DFT results

We ran LDA+U on RbFeCl3 (Pm-3m) and found that its net magnetic moment μ is 0.00 μB/atom.

When UFeSn (P$\bar{6}$2m) is calculated with TM (remark: doubtful), the net magnetic moment μ is 0.41 μB/atom.

When Ti3Pd2PtIn3 (P-62m) is calculated with DFT-r2SCAN, the net magnetic moment μ is 0.25 μB/atom.

We ran DFT (LDA) on MgMn$_2$Rh$_3$ (P4/mmm) and found that its net magnetic moment μ is 1.26 μB/atom.

When WV$_3$S$_4$Te$_4$ (P$\bar{6}$m2) is calculated with r2SCAN+rVV10, the net magnetic moment μ is 0.28 μB/atom.

We ran BEEF-vdW on Co7Ir (P-6m2) and found that its net magnetic moment μ is 1.50 μB/atom.

We ran DFT (LDA) on ordered MnAl$_{0.5}$In$_{0.5}$ (P4/mmm) and found that its net magnetic moment μ is 1.16 μB/atom.

When Sr$_2$RuFeO$_6$ (C2/m) (+1% uniaxial strain along [100]) is calculated with DFT-PBEsol, the net magnetic moment μ is 0.58 μB/atom.

When NbCo (R-3m) is calculated with DFT-HSE06, the net magnetic moment μ is 0.86 μB/atom.

We ran MS0 on Cs$_2$NaVI$_6$ (P$\bar{3}$m1) (+4.5% shear strain between [1-100] and [0001]) and found that its net magnetic moment μ is 0.20 μB/atom.

When VNi$_2$Se$_6$ (C2/m) is calculated with HSE12s, the net magnetic moment μ is 0.17 μB/atom.

We ran AM05 on TiFeN (P4/nmm) (spins up-up-down-down) and found that its net magnetic moment μ is 0.00 μB/atom.

When NiVO4 (C2/m) is calculated with DFT-r2SCAN, the net magnetic moment μ is 0.17 μB/atom.

When FrKMnF$_5$ (Pmmm) (+5.4% shear strain between [001] and [100]) is calculated with DFT-r2SCAN, the net magnetic moment μ is 0.00 μB/atom.

When GdTaO4 (P2/c) is calculated with PBEsol+U, the net magnetic moment μ is 1.17 μB/atom. When GdTaO4 (C2/c) is measured, the saturation moment per atom is 1.147 μB (powder, saturating magnetisation at 2 K and 9 T).

When Ca$_2$CuAgCoO$_2$S$_2$ (I$\bar{4}$m2) is calculated with DFT (LDA), the net magnetic moment μ is 0.20 μB/atom.